formula  symmetry  case  measured  theory  remark  highest zone-center phonon frequency [cm-1]
rhombohedral barium metatitanate  R3m  (10-10) in-plane biaxial strain of -1.6%  unstrained BaTiO3 (R3m): highest zone-centre phonon 522 cm⁻¹ (single crystal, Raman scattering)  DFT-PBE  without LO-TO splitting  544
tetragonal In3GaAl2Sb6  P-4m2  (001) in-plane biaxial strain of +2%  -  MACE-MPA-0 (machine-learned potential)  without LO-TO splitting  274
tetragonal CoNiSi4  P4/mmm  6 GPa  -  GFN1-xTB (tight binding)  without LO-TO splitting  391
tetragonal baria  P4/nmm  constrained to the PbO lattice  unstrained BaO (Fm-3m): highest zone-centre phonon 146 cm⁻¹ (infrared TO mode)  DFT (LDA)  without LO-TO splitting  470
InGaAs2  P3m1  +1.5% biaxial strain in the (11-20) plane, other dimensions held  -  DFT-PBEsol  without LO-TO splitting  238
1T-hafnium(IV) sulfide  P-3m1  +2% [11-20] uniaxial strain, lateral dimensions fixed  unstrained HfS2 (P-3m1): highest zone-centre phonon 336 cm⁻¹ (single crystal, Raman scattering)  PET-OMat-S+D3(BJ) (machine-learned potential)  without LO-TO splitting  329
tetragonal BaPtSi3  I4mm  -  -  DFT-PBEsol  without LO-TO splitting  352
LiNbO3-type magnesium metastannate  -  [0001] axis strained uniaxially by -1%  -  DFT-PBEsol  without LO-TO splitting  671
Cu3Au-type Pt3Zn  -  -  -  DFT-PBE  without LO-TO splitting  192
CuPt-ordered In0.5Ga0.5Sb  R3m  -  -  PET-OMAD-S (machine-learned potential)  without LO-TO splitting  201
tetragonal NiRu  P4/mmm  constrained to the NiFe lattice  -  DFT-PBEsol  without LO-TO splitting  316
orthorhombic CsGaSeTe  Pmm2  -  -  SevenNet-l3i5 (machine-learned potential)  without LO-TO splitting  213
cubic titanium monoarsenide  Fm-3m  (001) in-plane biaxial strain of -1.5%  -  optB88-vdW  without LO-TO splitting  281
Y2ScAlN4  R-3m  -  -  PET-OMat-S (machine-learned potential)  without LO-TO splitting  624
orthorhombic ordered Si0.5Ge0.5  Ama2  +4.5% shear, axes [001] and [010]  Si0.5Ge0.5 (diamond-type random alloy, Fd-3m): highest zone-centre phonon 490 cm⁻¹ (film, 300 K, Raman scattering)  GFN1-xTB (tight binding)  without LO-TO splitting  429
MgAl2O4  Imma  -  MgAl2O4 (cubic spinel, Fd-3m): highest zone-centre phonon 768 cm⁻¹ (single crystal, confocal Raman)  rigid-ion Morse (force field)  without LO-TO splitting  875